compound & space group & system & theory & remark & result & experimental value \\
\hline
Ba2LaRuO6 & P-1 & - & r²SCAN0 & not the ground state & calculated widest gap near the Fermi level 3.562 eV; calculated gap between filled and empty levels 3.562 eV; largest spin moment on one atom 2.280 μB & ordered moment = 1.96 μB (powder, for Ru, neutron diffraction) \\
La5Pd2Au & I4/mcm & Va_Au^0, 32-atom cell, from the pure elements & r²SCAN+SOC & doubtful: it includes the strain energy of another functional's geometry & formation energy 2.44 eV & - \\
TaTi2Sn2Se10 & P3m1 & Se_Sn^0 (site 2 of 2), 45-atom cell & r²SCAN+D3(BJ) & - & density of states within about 0.4 eV of the Fermi level 0.295 states/eV per atom & - \\
RhPtPdSn & Pmmm & neutral Sn vacancy, 32-atom cell, from the pure elements & HSE06 hybrid DFT & doubtful: it includes the strain energy of another functional's geometry & formation energy 4.26 eV & - \\
AgCu8 & I4/mmm & Mg substituting for Ag, 1 in 5 & r2SCAN meta-GGA & - & substitution energy -0.66 eV & - \\
TaNiP & Pnma & (010) surface, 7.1 Å film & DFT-LDA & doubtful: it includes the strain energy of another functional's geometry & surface energy 2.61 J/m2 & - \\
HfZr3Ti4As4 & Amm2 & - & r2SCAN meta-GGA & - & volume 17.6 Å³/atom & - \\
PtTe & R-3m & Sn_Pt, 1 in 14 & rVV10 & - & density of states within about 0.4 eV of the Fermi level 0.520 states/eV per atom & - \\
Fe2MnGeN & I4/mcm & - & r2SCAN meta-GGA & not the ground state; doubtful; without LO-TO splitting & highest zone-center phonon frequency 604 cm-1 & - \\
Au3Al & Fmmm & - & HSE06 hybrid DFT & - & density of states within about 0.4 eV of the Fermi level 0.238 states/eV per atom & - \\
Zn4STe3 & R3m & - & HISS & - & calculated widest gap near the Fermi level 1.773 eV; calculated gap between filled and empty levels 1.773 eV & - \\
Cd6S2SeTe3 & P3m1 & Te_S^0 (site 2 of 2), 36-atom cell, from the pure elements & r2SCAN meta-GGA & - & formation energy 0.32 eV & - \\
MgSnSi2O6 & R3 & ultrathin sheet, 3 layers & r²SCAN+rVV10 & - & calculated smallest direct gap 1.859 eV & - \\
Sc3As2Se & C2/m & - & HSE06 hybrid DFT & - & density of states within about 0.4 eV of the Fermi level 0.254 states/eV per atom & - \\
ZrSnS3Se & Pmn2_1 & ultrathin sheet, 5 layers & HSE06+D3 & - & cleavage energy 0.24 J/m2 & - \\
CrTe2I & C2/m & ultrathin sheet, 1 layer & rVV10 & - & electron affinity 4.51 eV & - \\